DFT results

orthorhombic GeS, isolated sheet, 2 layers by rev-vdW-DF2 → conduction band minimum below the vacuum level 3.69 eV [measured: GeS (Pnma): electron affinity 4.11 eV (photoemission ionisation energy minus band gap)]
monoclinic MgSiO$_{3}$(001) (C2/m, monoclinic), 22.2 Å film by DFT-LDA → conduction band minimum below the vacuum level 3.97 eV
monoclinic SiGe(100) (C2/m, monoclinic), 12.8 Å film, hydrogen-capped by AM05 → conduction band minimum below the vacuum level 3.49 eV
zinc-blende ZnS(110), 11.4 Å film by PBE0@PBE → conduction band minimum below the vacuum level 2.99 eV [measured: electron affinity 3.8 eV ((110) face, photoemission ionisation energy minus band gap)]
orthorhombic Na$_{3}$AlGeSe(010) (Ima2, orthorhombic), 13.8 Å film by PBEsol+D3(BJ) → conduction band minimum below the vacuum level 1.61 eV
SiGe$_{3}$C$_{4}$, isolated sheet by revTPSS → conduction band minimum below the vacuum level 2.62 eV
MgSn2GeO4 (Pm), sheet, 1 layer by rVV10 (remark: doubtful) → conduction band minimum below the vacuum level 2.34 eV
ilmenite MgTiO$_{3}$(0001), 13.9 Å film by DFT (PBEsol) → conduction band minimum below the vacuum level 2.35 eV